Calculated properties

crystal	symmetry	system	theory	remark	result	measured
CuAlS2 (copper aluminium disulphide)	P-4m2	-	hybrid DFT (HSE06)	-	theoretical band gap 2.80 eV	CuAlS2 (chalcopyrite, I-42d): band gap = 3.5 eV (direct)
Ba2Au4ZnGaIn2	C222	biaxial ε∥ = +1%, (001) plane	MACE-MPA-0 (machine-learned potential)	-	volume 25.7 Å³ per atom	-
TiCu4Al3	I4/mmm	-	rVV10	-	formation energy -0.21 eV per atom	-
GeSiS4	I-4	-	PET-MAD-S 1.6 (machine-learned potential)	without LO-TO splitting	highest zone-center phonon 512 cm⁻¹	-
CN	Pnnm	-	DFT (r2SCAN)	-	theoretical band gap 4.13 eV	-
CuNb2S6 (copper niobium sulfide)	P-1	-	PBEsol+DMFT	-	theoretical band gap 0.00 eV	-
Al5N2PAs2	Cm	-	DFT (LDA)	doubtful	electron effective mass 0.36 electron masses	-
Ta-Nb-Co-Cu compound TaNbCo3Cu	R3m	-	DFT-PBEsol	-	density of states within about 0.2 eV of the Fermi level 1.191 states/eV per atom	-
BeCdSnSiP4	I-4	-	DFT-PBEsol	-	transverse speed of sound in a polycrystal 3.273 km/s; elastic Debye temperature 396.9 K	-
KAlO2	P63/mmc	-	r2SCAN+D3(BJ)-ATM	-	formation energy -2.65 eV per atom	KAlO2 (Pbca): formation enthalpy = -1141 kJ/mol (298 K)
Cu2SnCl6	R-3	-	rVV10	-	shear modulus (Hill average) 9.24 GPa; Young's modulus (Hill average) 24.12 GPa; elastic constant C11 46.00 GPa; elastic constant C12 18.03 GPa; elastic constant C13 8.59 GPa	-
Os-Ga-In compound OsGaIn	I4mm	-	DFT (r2SCAN)	-	density 12.65 g/cm³; mean distance to the nearest neighbour 2.678 Å; lattice constant a 3.286 Å; lattice constant c 9.113 Å; mean distance from the In site to its 10 nearest neighbours 2.874 Å	-
CaAg2Se2 (calcium silver selenide)	P-3m1	-	PET-OMAD-S+D3(BJ) (machine-learned potential)	-	elastic constant C44 25.62 GPa; Poisson's ratio (Hill average) 0.344; longitudinal speed of sound in a polycrystal 3.861 km/s; transverse speed of sound in a polycrystal 1.882 km/s; elastic Debye temperature 227.8 K	-
CsLiO2Cl	Cm	-	hybrid DFT (HSE06)	-	volume 24.3 Å³ per atom	-
SrZrO3	R-3c	-	DFT (r2SCAN)	-	volume 13.9 Å³ per atom	SrZrO3 (Pnma): volume = 13.79 Å³/atom (diffraction)
MgScZnPt	P4mm	-	DFT (r2SCAN)	-	resistivity times mean free path, ρλ (along c) 9.442 10⁻¹⁶ Ω m²	-